First-principles data

Task: estimate the HISS result for a (001) film of MgTaGe (about 14 Å thick (on the ordered crystal's own axes), with In for the outermost Mg).
Answer: density of states within about 0.2 eV of the Fermi energy 0.468 states/eV per atom

Q: What does vdW-DF2 give for ScAgSn [P-6m2]?
A: The volume is 23.0 Å3/atom.
Experimentally, ScAgSn (P-62m) has a volume of 20.94 Å³/atom (293 K, diffraction).